## BaBeSiO4 (#8)
r2SCAN results
refractive indices for light polarised (at θ = 44° from z and φ = 180° from x): 1.664
refractive indices for light polarised (at θ = 46° from z and φ = 0° from x): 1.687
refractive indices for light polarised (along b): 1.690

## WSe2 (P-6m2)
r2SCAN results
refractive indices for light polarised (across c): 3.624
refractive indices for light polarised (along c): 2.105
experimental value: WSe2 (P63/mmc): refractive index = 3.99 (at 1550 nm, in the basal plane, spectroscopic ellipsometry), refractive index = 4.5 (at 589 nm, only one index listed)

## stibiocolumbite (NbSbO4)
r2SCAN results
refractive indices for light polarised (along a): 2.380
refractive indices for light polarised (along b): 2.350
refractive indices for light polarised (along c): 2.387
experimental value: refractive index = 2.44 (stibiocolumbite, at 589 nm, middle principal value), refractive index = 2.46 (stibiocolumbite, at 589 nm, greatest principal value)

## Mg2Ge2As3P (#5)
r2SCAN results
refractive indices for light polarised (along b): 3.046
refractive indices for light polarised (at θ = 25° from z and φ = 180° from x): 3.052
refractive indices for light polarised (at θ = 65° from z and φ = 0° from x): 3.181

## ordered MgTe0.8Se0.2 (#156)
r2SCAN and r2SCAN+rVV10 results
refractive indices for light polarised (across c): 2.196
refractive indices for light polarised (along c): 2.220

## GaAlP2 (R3m)
r2SCAN results
refractive indices for light polarised (across c): 2.890
refractive indices for light polarised (along c): 2.881

## BeSnN2 (#33)
r2SCAN results
refractive indices for light polarised (along a): 2.428
refractive indices for light polarised (along b): 2.450
refractive indices for light polarised (along c): 2.498

## potassium dithionate (#150)
r2SCAN results
refractive indices for light polarised (across c): 1.458
refractive indices for light polarised (along c): 1.519
experimental value: refractive index = 1.456 (trigonal 32, in the basal plane), refractive index = 1.537 (single crystal, at 405 nm, along c, 298 K)

## MgGaAlTe2Se2 (#1)
r2SCAN results
refractive indices for light polarised (at θ = 82° from z and φ = −174° from x): 2.477
refractive indices for light polarised (at θ = 71° from z and φ = 93° from x): 2.496
refractive indices for light polarised (at θ = 20° from z and φ = −62° from x): 2.573

## hexagonal potassium fluorogermanate (#186)
r2SCAN results
refractive indices for light polarised (across c): 1.412
refractive indices for light polarised (along c): 1.405
experimental value: K2GeF6 (hexagonal): refractive index = 1.383 (at 589 nm, in the basal plane), refractive index = 1.381 (at 589 nm, along c)

## Cu3VTe2Se2 (Cmm2)
r2SCAN results
refractive indices for light polarised (along a): 3.088
refractive indices for light polarised (along b): 2.961
refractive indices for light polarised (along c): 2.946

## Cs4Au6S5 (#157)
r2SCAN results
refractive indices for light polarised (across c): 2.172
refractive indices for light polarised (along c): 1.936